First-principles data

Within GGA-PBEsol, SnMg3Hf4O12 in Im-3 is found to have a density of 7.737 g/cm³, a mean distance to the nearest neighbour of 2.085 Å, a lattice constant a of 7.781 Å and a mean distance from the Mg site to its 4 nearest neighbours of 2.042 Å.

Within optB88-vdW, Ge₃Si in P3m1 is found to have an energy of formation of 0.03 eV per atom.

GaSbP2 in P-4m2 (at 1.5 GPa) was studied in GGA-PBE, where its computed band gap equals 0.00 eV.

Within GGA-PBE, the Fe-Co-Pd compound Fe₂CoPd in P2/m is found to have a lattice constant a of 4.517 Å, a lattice constant b of 2.626 Å, a lattice constant c of 4.544 Å, a density of 9.061 g/cm³, a mean distance to the nearest neighbour of 2.612 Å and a β of the conventional cell of 109.6 °.

VSiC₂ in P3m1 (at the lattice parameters of TaSiC₂) was studied in GGA-PBE, where its net moment equals 0.07 μB per atom.

the Mo-Mn-Fe compound Mo₂MnFe in P4/mmm was studied in GGA-PBEsol, where its density equals 9.665 g/cm³, its mean distance to the nearest neighbour equals 2.566 Å, its lattice constant a equals 2.980 Å, its lattice constant c equals 5.854 Å and its mean distance from the Mo site to its 8 nearest neighbours equals 2.566 Å.

2H-GaAs (pressurized to 1 GPa) was studied in bond-order (force field), where its volume equals 22.4 Å³ per atom. Measurements on GaAs (F-43m) at ambient pressure find a volume of 22.59 Å³/atom (diffraction).

Within WC, the Ni-Zn compound Ni₃Zn in Pm-3m (at the lattice parameters of Ni₃Si) is found to have a density of states within about 0.2 eV of the Fermi level of 1.017 states/eV per atom, a mean Fermi velocity of 2.544 10⁵ m/s, a spin polarisation near the Fermi level of -30.22 % and a largest spin moment on one atom of 0.411 μB.

B2 TiRh in Pm-3m was studied in vdW-DF-C09, where its energy of formation equals -0.76 eV per atom. Experimentally, TiRh (phase not stated) has a formation enthalpy of -143 kJ/mol (calorimetry at 1400 K, high-temperature mixing calorimetry).

niobium molybdenum oxide (NbMoO₄) in C2/m (biaxially strained by -2.4% in the (010) plane) was studied in GGA-PBEsol, where its density of states within about 0.4 eV of the Fermi level equals 0.263 states/eV per atom, its energy relative to the unstrained cell equals 22.88 meV/atom and its mean in-plane stress, positive in tension equals -14.06 GPa.

Nb₃AsP₂ in Cm (+2% (010) biaxial strain, out-of-plane dimension fixed) was studied in LAK (remark: doubtful: the average over energy may be far from the value at the Fermi level itself, and can even change the other way), where its density of states within about 0.4 eV of the Fermi level equals 0.257 states/eV per atom.

SbVS₄ in P-6m2 was studied in PBE+D3(BJ), where its density of states within about 0.2 eV of the Fermi level equals 0.537 states/eV per atom, its spin polarisation near the Fermi level equals -28.63 % and its largest spin moment on one atom equals 0.743 μB.

pyrite-type OsTe₂ was studied in GGA-PBEsol, where its energy of formation equals -0.12 eV per atom.

Within PBE+D3(BJ), PbSnSb2 in R3m (at 1 GPa) is found to have a change in volume of -3.634 %.

Within GGA-PBE, a sheet of GaN is found to have an ionization potential of 5.30 eV.

lithium carbide (LiC) in Immm (biaxially strained by +4.5% in the (001) plane) was studied in PBE+D3 (remark: without LO-TO splitting), where its top optical phonon equals 1856 cm⁻¹. Experiment gives unstrained LiC (Immm) a highest zone-centre phonon of 1872 cm⁻¹ (powder, Raman at room temperature).

Within GGA-PBEsol, hafnium zirconium titanium sulfide (HfZrTi₂S₈) in Pmm2 is found to have a density of 4.085 g/cm³, a mean distance to the nearest neighbour of 2.412 Å, a lattice constant a of 4.917 Å, a lattice constant b of 4.922 Å, a lattice constant c of 10.45 Å and a mean distance from the S site to its 3 nearest neighbours of 2.459 Å.

Al₂B₃N₂P₃ in Cm was studied in LDA, where its energy of formation equals -0.52 eV per atom.

Within LDA, the Mo-Co compound Mo₂Co in Fm-3m (pressurized to 3 GPa) is found to have a computed band gap of 0.00 eV.

SiO₂ in Ima2 (+1.6% (001) biaxial strain, out-of-plane dimension fixed) was studied in GGA-PBE, where its mean electron mass equals 1.05 electron masses. As measured, SiO2 (amorphous) has an electron mass of 0.5 m_e (film, tunnelling effective mass, thermally grown thin oxide, Fowler-Nordheim tunnelling).

the Mn-Fe-Co compound MnFeCo₆ in P4/mmm was studied in LDA (remark: doubtful), where its volume equals 9.8 Å³ per atom.

Within GGA-PBE, mercury zinc telluride (HgZnTe₂) in P3m1 is found to have an energy of formation of -0.28 eV per atom.

Within MACE-MPA-0 (machine-learned potential), hausmannite (Mn₃O₄) ([001] axis strained uniaxially by -1.5%) (remark: not the ground state) is found to have an energy relative to the unstrained cell of 0.602 meV/atom and a uniaxial stress, positive in tension of -1.059 GPa.

Within GGA-PBE, Li2La2Ti3O10 in I4/mmm (at 8 GPa) is found to have a computed smallest direct gap of 2.147 eV. As measured, Li2La2Ti3O10 (I4/mmm) at ambient pressure has a band gap of 3.64 eV (powder).